rock-salt BaTe (space group Fm-3m) was studied in PBE0, where its calculated bandgap energy equals 2.67 eV.
MgGeN₂ (magnesium germanium nitride) (space group P3m1) was studied in GW (G0W0 from PBE), where its calculated bandgap energy equals 1.22 eV. In experiments on MgGeN2 (Pna21), the band gap is 4.28 eV (film, optical transmittance).
Within r²SCAN, 1T-palladium ditelluride ((0001) biaxial strain, ε = +2.4%) is found to have a calculated bandgap energy of 0.00 eV. Experimentally, unstrained PdTe2 (P-3m1) has a band gap of 0 eV (a metal, no gap).
Within PBE+D3(BJ), Na3As-type sodium antimonide ((0001) biaxial strain, ε = +1%) is found to have a calculated bandgap energy of 0.45 eV. Experiment gives Na3Sb (hexagonal, P63/mmc) a band gap of 1.1 eV (n-type photocathode).